With rev-vdW-DF2, we obtain for trigonal InGaNBi (space group P3m1) a formation energy of 0.1 eV per atom.
With HSE03, we obtain for baddeleyite-type titania (space group P21/c) a calculated band gap of 3.5 eV. As measured, TiO2 (phase not stated) has a band gap of 3.2 eV.
With DFT-PBE, we obtain for an isolated sheet of Sc2Se2Te an ionization energy of 5.7 eV.
Calculations on monoclinic Sc2In3AlN6 (space group Pm) (uniaxial [100] strain of -2%) with DFT-r2SCAN yield an electron effective mass of 0.48 electron masses.
Calculations on rhombohedral Mg2SnGeO6 (space group R3) with DFT-PBE yield a hole mass (harmonic mean over directions) of 1.945 m_e.
With PET-OMAD-S+D3(BJ) (machine-learned potential), we obtain for Al4Se3S (space group P3m1) (remark: without LO-TO splitting) a highest zone-center phonon of 469 cm⁻¹.
With DFT (LDA), we obtain for 3R-molybdenum disulphide (space group R3m) (remark: without LO-TO splitting) a highest zone-center phonon of 470 cm⁻¹. In experiments on MoS2 (P63/mmc), the highest zone-centre phonon is 470 cm⁻¹ (300 K, infrared reflectivity).
Calculations on Al5InN6 (space group C2/m) with DFT-PBEsol yield a calculated smallest direct gap of 3.437 eV.
With DFT-PBEsol, we obtain for rhombohedral Ge5Si9 (space group R3m) a hole mass (harmonic mean over directions) of 0.165 m_e.
Calculations on orthorhombic SrEu (space group Cmmm) with PBEsol+U yield a volume of 48 Å³ per atom.
With PBE+D4, we obtain for rhombohedral Ga4Al3PAs6 (space group R3m) (under an applied pressure of 1.5 GPa) a calculated smallest direct gap of 0.863 eV.
With GFN1-xTB (tight binding), we obtain for monoclinic SnSi2Ge3 (space group Cc) a volume of 24 Å³ per atom.
Calculations on CuPt-ordered GaP0.5As0.5 (biaxial ε∥ = +2%, (0001) plane) with WC yield an energy relative to the unstrained cell of 9.099 meV/atom and a mean in-plane stress, positive in tension of 3.251 GPa.
With DFT-PBEsol, we obtain for In2Ga3AlN6 (space group P3m1) (remark: doubtful) a hole mass (harmonic mean over directions) of 0.667 m_e.
With PBE+U, we obtain for monoclinic NiSO3F (space group P21/c) a magnetic moment of 0.0 μB per atom.
With DFT-r2SCAN, we obtain for monoclinic Sr2ZnTeO6 (space group C2/m) a calculated smallest direct gap of 2.422 eV. Experiment gives it a band gap of 4.14 eV (powder, 298 K, diffuse reflectance).